First-principles data

[rVV10] C17H15PO4 [P1] (remark: doubtful: the cell isn't fully relaxed): CBM effective mass = 3.57 mₑ
[PBEsol] AlIrLiNb [P-42m], -0.8% biaxial strain parallel to (100): D(E) averaged from about 0.4 eV below to about 0.4 eV above E_F = 0.250 states/eV per atom, E(ε) − E(0) = 1.337 meV/atom, mean biaxial stress (tension positive) = -1.875 GPa
[LDA (VWN)] CrHgO2 [R-3m], parallel spin alignment: D(E) averaged from about 0.4 eV below to about 0.4 eV above E_F = 0.512 states/eV per atom, spin polarization near E_F = 85.87 %, largest atomic spin magnetic moment = 2.123 Bohr magnetons
[PBEsol] F3MnTl [Pm-3m]: CBM effective mass = 0.48 mₑ
[r2SCAN] La2TaNbN4O2 [Pm]: ΔE_f = -2.18 eV atom⁻¹
[MACE-MPA-0 (machine-learned potential)] CrGa [Pm-3m], +0.8% uniaxial strain along [111]: cell volume per atom = 14.6 Å^3/atom [lab value: unstrained CrGa (R-3m): volume = 13.78 Å³/atom (diffraction)]
[r2SCAN] AlP2Ti5Zr [Amm2]: ΔE_f = -0.76 eV atom⁻¹
[PBEsol] Co4NiRu [P-6m2]: cell volume per atom = 11.0 Å^3/atom
[LDA] F6MoPb [P312]: cell volume per atom = 15.3 Å^3/atom
[PET-OMat-S (machine-learned potential)] Co3NbW [Cc]: cell volume per atom = 13.1 Å^3/atom
[r2SCAN] InLuSc2Se8Tl4 [C2/m], at 1 GPa: reflectance R at λ = 589 nm = 31.73 %, n at 589 nm = 3.565, 589 nm extinction coefficient = 0.213, n at 193 nm = 1.193, 193 nm extinction coefficient = 2.083
[rev-vdW-DF2] Hf5SSe5Te4 [P3m1]: cell volume per atom = 26.5 Å^3/atom
[r2SCAN] CGe6Si3 [R3m], +2.4% (0001) biaxial strain, out-of-plane dimension fixed: D(E) averaged from about 0.2 eV below to about 0.2 eV above E_F = 0.059 states/eV per atom, E(ε) − E(0) = 14.43 meV/atom, mean biaxial stress (tension positive) = 4.692 GPa
[r2SCAN+SOC] LuScNb2Si2 [Ima2]: D(E) averaged from about 0.4 eV below to about 0.4 eV above E_F = 0.685 states/eV per atom
[PET-OMat-S (machine-learned potential)] Be2Cd3Se5 [Imm2]: bulk modulus B = 54 GPa
[HSE06] BiC2GaSc4 [P-6m2]: elastic stiffness c33 = 192.3 GPa, elastic stiffness c44 = 53.35 GPa, Poisson's ratio (Voigt–Reuss–Hill average) = 0.229, longitudinal wave speed c_L in a polycrystal = 5.756 km/s, polycrystalline transverse sound velocity = 3.411 km/s, Debye temperature Θ_D from the average sound velocity = 429.5 K
[rev-vdW-DF2] ordered GeSe0.75Te0.25 [Pm], +1.6% [010] uniaxial strain (remark: doubtful): CBM effective mass = 0.24 mₑ
[r2SCAN] Mg4Pb [P-3m1]: D(E) averaged from about 0.2 eV below to about 0.2 eV above E_F = 0.345 states/eV per atom
[PET-OMAD-S+D3(BJ) (machine-learned potential)] AlCu2InS2Se2 [P1]: softest optical mode frequency at q = 0 (negative if unstable) = 57.71 1/cm
[vdW-DF-C09] C3Ge7Sn6 [Pm]: D(E) averaged from about 0.4 eV below to about 0.4 eV above E_F = 0.251 states/eV per atom
[MACE-MPA-0 (machine-learned potential)] GaIr4Ni3 [I4/mmm]: Hill shear modulus = 99.30 GPa, E_Hill = 265.0 GPa, elastic stiffness c11 = 390.5 GPa, elastic stiffness c12 = 206.7 GPa, elastic stiffness c13 = 226.8 GPa, elastic stiffness c33 = 309.1 GPa
[PBEsol+DMFT] IKNi2O6 [R3] (remark: not the ground state): largest persistent d-electron local moment in the paramagnet = 1.877 Bohr magnetons, maximum equal-time d-shell moment = 1.919 Bohr magnetons
[HSE06] CdLa2O4 [Cmce], with the lattice vectors of La2CuO4: calculated band-gap energy = 2.27 eV
[HSE06] Al3Ni2 [I4/mmm], +2.4% [100] uniaxial strain: calculated band-gap energy = 0.00 eV
[r2SCAN] Ir2NiW3 [P4/mmm]: calculated band-gap energy = 0.00 eV
[vdW-DF2] FrLi3S2 [P-3m1]: bulk modulus B = 9 GPa
[r2SCAN] SiTa2 [I4/mcm], -1.6% [100] uniaxial strain: unit-cell edge length c = 5.068 Å, D_calc = 13.56 g/cm^3, avg. NN distance r_NN = 2.593 Å, distance from tantalum to the closest atom in its first coordination shell = 2.622 Å, distance from Ta to its farthest first-shell neighbor = 3.284 Å, mean strain normal to the load axis = 0.535 % [lab value: unstrained SiTa2 (CuAl2 type, I4/mcm): a = 6.157, c = 5.04 Å; unstrained SiTa2 (tetragonal, I4/mcm): density = 13.54 g/cm³ (theoretical density)]
[PBEsol] AuGeInS2Se2 [C2]: cell volume per atom = 23.7 Å^3/atom
[PBEsol] F2Hf2NbO8V [Cm] (remark: doubtful): directional harmonic mean hole mass ⟨1/m_h*⟩⁻¹ = 3.643 mₑ
[r2SCAN] Ba2HfBiO6 [P-1], -1.6% biaxial strain in the (010) plane: D(E) averaged from about 0.2 eV below to about 0.2 eV above E_F = 0.238 states/eV per atom, E(ε) − E(0) = 6.125 meV/atom, mean biaxial stress (tension positive) = -3.838 GPa
[r2SCAN] AlFeLa2O6 [C2/m], +3% biaxial strain parallel to (001): distance from La to its farthest first-shell neighbor = 2.568 Å, lattice strain perpendicular to the (001) planes = -1.807 %
[PBEsol] Co6Ga4MnOs [I4/mmm]: cell volume per atom = 11.4 Å^3/atom